{"compound": "CrC6O6", "space_group": "Pnma", "method": "DFT (PBE)", "lattice constant a [Å]": 12.670, "lattice constant b [Å]": 11.768, "lattice constant c [Å]": 6.829, "experimental value": "a = 11.769, b = 11.092, c = 6.332 Å (diffraction, on the paper's own axes)"}
{"compound": "orthorhombic calcium zirconate", "space_group": "Pnma, #62", "method": "rVV10", "lattice constant a [Å]": 5.817, "lattice constant b [Å]": 8.080, "lattice constant c [Å]": 5.621, "experimental value": "a = 4.02 Å (perovskite, on the paper's own axes)"}
{"compound": "rock salt hafnium nitride", "method": "DFT (PBEsol)", "lattice constant a [Å]": 4.501, "experimental value": "a = 4.5 Å (NaCl type)"}
{"compound": "calcium tantalum oxynitride", "space_group": "Pmc2₁, #26", "method": "B3LYP", "lattice constant a [Å]": 7.843, "lattice constant b [Å]": 5.604, "lattice constant c [Å]": 5.730}
{"compound": "Cu3PS4", "space_group": "Pmn21", "method": "r2SCAN+rVV10", "lattice constant a [Å]": 7.185, "lattice constant b [Å]": 6.264, "lattice constant c [Å]": 6.019, "experimental value": "a = 7.282, b = 6.339, c = 6.075 Å (diffraction, on the paper's own axes)"}
{"compound": "Ni₂TiSn", "space_group": "Fm3̄m, #225", "method": "AM05", "lattice constant a [Å]": 6.033, "experimental value": "a = 6.09 Å (L2_1)"}
{"compound": "Rb₃Nb₂AsSe₁₁", "space_group": "Cc, #9", "method": "r2SCAN+D3", "lattice constant a [Å]": 15.106, "lattice constant b [Å]": 13.227, "lattice constant c [Å]": 10.042, "cell angle β [degrees]": 99.98}
{"compound": "zinc bromide", "space_group": "I4₁/acd, #142", "method": "RPBE", "remark": "it relaxed far from the starting structure", "lattice constant a [Å]": 13.619, "lattice constant c [Å]": 21.733, "experimental value": "a = 11.389, c = 21.773 Å (diffraction)"}
{"compound": "cubic barium fluoride", "method": "r2SCANh", "lattice constant a [Å]": 6.187, "experimental value": "a = 6.2 Å (cF12)"}
{"compound": "lead sesquioxide", "space_group": "P2₁/c, #14", "method": "vdW-DF2", "lattice constant a [Å]": 7.856, "lattice constant b [Å]": 5.917, "lattice constant c [Å]": 8.092, "cell angle β [degrees]": 112.57}
{"compound": "Pb5Ge3O11", "space_group": "P3", "method": "AM05", "lattice constant a [Å]": 10.341, "lattice constant c [Å]": 10.798, "experimental value": "a = 10.19, c = 10.624 Å (ferroelectric, trigonal P3)"}
{"compound": "lanthanum calcium oxyborate", "space_group": "Cm, #8", "method": "revPBE+D3", "lattice constant a [Å]": 8.150, "lattice constant b [Å]": 16.102, "lattice constant c [Å]": 3.626, "cell angle β [degrees]": 101.29, "experimental value": "a = 8.168, b = 16.081, c = 3.63 Å (X-ray diffraction, on the paper's own axes)"}
{"compound": "Ba₂SmInTe₅", "space_group": "Cmc2₁, #36", "method": "RPBE", "lattice constant a [Å]": 4.658, "lattice constant b [Å]": 21.165, "lattice constant c [Å]": 14.553, "experimental value": "a = 4.535, b = 20.151, c = 14.086 Å (153 K, diffraction, on the paper's own axes)"}
{"compound": "PrRu4P12", "space_group": "Im-3", "method": "r2SCAN meta-GGA", "lattice constant a [Å]": 8.076, "experimental value": "a = 8.042 Å (filled skutterudite)"}
{"compound": "spinel ZnCr2S4", "space_group": "Fd-3m", "method": "SCAN", "lattice constant a [Å]": 9.980, "experimental value": "a = 9.94 Å (H1_1 (spinel type), diffraction)"}
{"compound": "Gd(NO₃)(OH)₂", "space_group": "P2₁, #4", "method": "r2SCAN+D4", "lattice constant a [Å]": 6.280, "lattice constant b [Å]": 3.716, "lattice constant c [Å]": 7.689, "cell angle β [degrees]": 96.79}
{"compound": "face-centered cubic lead", "method": "BEEF-vdW", "lattice constant a [Å]": 5.105, "experimental value": "a = 4.949 Å (fcc)"}
{"compound": "Cu2MgSiS4", "space_group": "Pmn21", "method": "DFT (PBEsol)", "lattice constant a [Å]": 7.527, "lattice constant b [Å]": 6.349, "lattice constant c [Å]": 6.133, "experimental value": "a = 7.563, b = 6.448, c = 6.179 Å (single crystal, single-crystal X-ray diffraction, on the paper's own axes)"}
{"compound": "2H-aluminum nitride", "method": "r2SCAN-L", "lattice constant a [Å]": 3.102, "lattice constant c [Å]": 4.983, "experimental value": "a = 3.11, c = 4.98 Å (wurtzite)"}
{"compound": "iridium oxide", "space_group": "P4₂/mnm, #136", "method": "vdW-DF2", "lattice constant a [Å]": 4.626, "lattice constant c [Å]": 3.255, "experimental value": "a = 4.517, c = 3.159 Å (powder, from Ir-Ir distances fitted to Ir L3-edge EXAFS)"}
{"compound": "cotunnite (lead(II) chloride)", "space_group": "Pnma, #62", "method": "r2SCAN-L", "lattice constant a [Å]": 7.657, "lattice constant b [Å]": 4.555, "lattice constant c [Å]": 9.165, "experimental value": "a = 7.608, b = 4.525, c = 9.03 Å (diffraction, on the paper's own axes)"}
{"compound": "LaB4", "space_group": "P4/mbm", "method": "BEEF-vdW", "lattice constant a [Å]": 7.314, "lattice constant c [Å]": 4.187, "experimental value": "a = 7.324, c = 4.181 Å (UB4 type, powder, 298 K, X-ray diffraction)"}
{"compound": "alpha-calcium hydride", "method": "r2SCAN+D4", "lattice constant a [Å]": 5.866, "lattice constant b [Å]": 3.544, "lattice constant c [Å]": 6.736, "experimental value": "a = 5.995, b = 3.598, c = 6.806 Å (293 K, diffraction, on the paper's own axes)"}
{"compound": "Pb2VO2(SeO3)2Cl", "space_group": "P21", "method": "r2SCAN+rVV10", "lattice constant a [Å]": 8.291, "lattice constant b [Å]": 5.270, "lattice constant c [Å]": 10.634, "cell angle β [degrees]": 111.68, "experimental value": "a = 8.333, b = 5.317, c = 10.71 Å (single crystal, 293 K, single-crystal X-ray diffraction, on the paper's own axes)"}
{"compound": "rock salt barium sulfide", "space_group": "Fm3̄m, #225", "method": "HSE06+D3", "lattice constant a [Å]": 6.312, "experimental value": "a = 6.37 Å (rocksalt, 298 K)"}
{"compound": "SmPd₂Al₃", "space_group": "P6/mmm, #191", "method": "AM05", "lattice constant a [Å]": 5.374, "lattice constant c [Å]": 4.199, "experimental value": "a = 5.397, c = 4.199 Å (single crystal, 20 K, single-crystal neutron diffraction)"}
{"compound": "L12 PdAu₃", "method": "r2SCAN+D4", "lattice constant a [Å]": 4.052}
{"compound": "hexagonal yttrium orthoaluminate", "space_group": "P6₃/mmc, #194", "method": "BLYP", "lattice constant a [Å]": 3.506, "lattice constant c [Å]": 11.541, "experimental value": "a = 3.68, c = 10.52 Å ((1,0)-type)"}
{"compound": "lithium triniobate", "space_group": "P2₁/c, #14", "method": "r2SCANh", "lattice constant a [Å]": 7.468, "lattice constant b [Å]": 5.012, "lattice constant c [Å]": 15.288, "cell angle β [degrees]": 107.32, "experimental value": "a = 7.456 Å (powder X-ray diffraction, on the paper's own axes)"}
{"compound": "hcp Gd", "space_group": "P63/mmc", "method": "optB86b-vdW", "lattice constant a [Å]": 3.570, "lattice constant c [Å]": 5.695, "experimental value": "a = 3.634, c = 5.781 Å (α, hP2, 298 K)"}
{"compound": "YNiSb", "space_group": "F-43m", "method": "rev-vdW-DF2", "lattice constant a [Å]": 6.325, "experimental value": "a = 6.312 Å (diffraction)"}
{"compound": "silver chromate", "space_group": "Pnma, #62", "method": "SCAN", "lattice constant a [Å]": 9.987, "lattice constant b [Å]": 6.916, "lattice constant c [Å]": 5.501, "experimental value": "a = 10.065, b = 7.013, c = 5.538 Å (powder X-ray diffraction, on the paper's own axes)"}